First-principles data

ScF3 (Pnma) / r²SCAN / bulk modulus K: 94 GPa; vs measured: ScF3 (Pm-3m): bulk modulus 61 GPa (290 K, neutron powder diffraction)
Ag1 Bi1 Cl6 Rb2 (Fm-3m) / HSE06+D3 / total magnetic moment per atom: 0.00 Bohr magnetons per atom
C1 Ti7 (P-3m1) / r²SCAN / formation energy: -0.23 eV/atom
LiAlTe2 (I-42d) / G0W0 with spin-orbit coupling / theoretical E_g: 3.52 eV
Pd3 Rb2 S4 (Fddd) / derived from HSE06 and from r2SCAN's bands fitted to HSE06's (with spin-orbit coupling) / theoretical E_g (with SOC): 2.33 eV
As1 Hg1 Pt5 (P4/mmm) / r2SCAN+rVV10 / atomic volume: 16.4 Å³ per atom
Cu1 Li1 Ti1 Zn1 (F-43m) / r²SCAN / total magnetic moment per atom: 0.00 Bohr magnetons per atom
CaSn3S4 (Cmc21) / r2SCAN+rVV10 / formation energy: -0.97 eV/atom